Computed values

Within DFT (r2SCAN), K2TlFe3O6 (No. 5) is found to have an average volume per atom of 16.0 Å³/atom.
Within DFT (r2SCAN), TlFe4Te5 (No. 12) is found to have an average volume per atom of 31.8 Å³/atom.
KMn(CO3)F (No. 188) was studied in DFT (r2SCAN), where its average volume per atom equals 13.7 Å³/atom.
Gd2NI3 (No. 12) was studied in r²SCAN+rVV10, where its average volume per atom equals 31.2 Å³/atom.
Within r²SCAN+rVV10, Mn2PI (P-3m1) is found to have an average volume per atom of 22.1 Å³/atom.
Within DFT (r2SCAN), Sr3Co2Rh4Si6 (No. 119) is found to have an average volume per atom of 17.5 Å³/atom.
Within r²SCAN+U, LiMn3O3F (No. 38) is found to have an average volume per atom of 12.8 Å³/atom.
SrMg4SiSb2 (R-3m) was studied in DFT (r2SCAN), where its average volume per atom equals 26.9 Å³/atom.
SrPtO3 (No. 63) was studied in DFT (r2SCAN), where its average volume per atom equals 12.5 Å³/atom.
Within DFT (r2SCAN), Th2GeH3 (P-3m1) is found to have an average volume per atom of 16.1 Å³/atom.
Within r²SCAN+rVV10, CsLiF2 (C2/c) is found to have an average volume per atom of 17.2 Å³/atom. Experiment gives it a volume of 17.88 Å³/atom (diffraction).
MoOsAl2 (No. 99) was studied in DFT-PBE, where its average volume per atom equals 14.6 Å³/atom.
Within hybrid DFT (HSE06), AcCoO3 (No. 74) is found to have an average volume per atom of 11.8 Å³/atom.
Within r²SCAN+rVV10, Sc(OH)2Br (No. 14) is found to have an average volume per atom of 14.8 Å³/atom.
BaNdCuSe3 (No. 63) was studied in DFT-PBE, where its average volume per atom equals 27.5 Å³/atom.
Within r²SCAN+rVV10, Al3PS3 (No. 7) is found to have an average volume per atom of 21.2 Å³/atom.
Sr2Rh3ZnP4 (No. 21) was studied in DFT (r2SCAN), where its average volume per atom equals 18.6 Å³/atom.
LaRh4Sb12 (No. 204) was studied in DFT (r2SCAN), where its average volume per atom equals 24.4 Å³/atom.
BaRhSi (No. 129) was studied in DFT (r2SCAN), where its average volume per atom equals 28.2 Å³/atom.
CrV7O8 (No. 12) was studied in r²SCAN+U, where its average volume per atom equals 10.2 Å³/atom.
Within DFT-PBE, La2Ir3Si3 (No. 119) is found to have an average volume per atom of 19.3 Å³/atom.
Within r²SCAN+rVV10, LiMo2O4 (No. 2) is found to have an average volume per atom of 10.7 Å³/atom.
Within DFT-PBE, Cs3Tl2In (No. 12) is found to have an average volume per atom of 51.0 Å³/atom.
Within DFT (r2SCAN), NaAgAs2S4 (No. 1) is found to have an average volume per atom of 22.3 Å³/atom.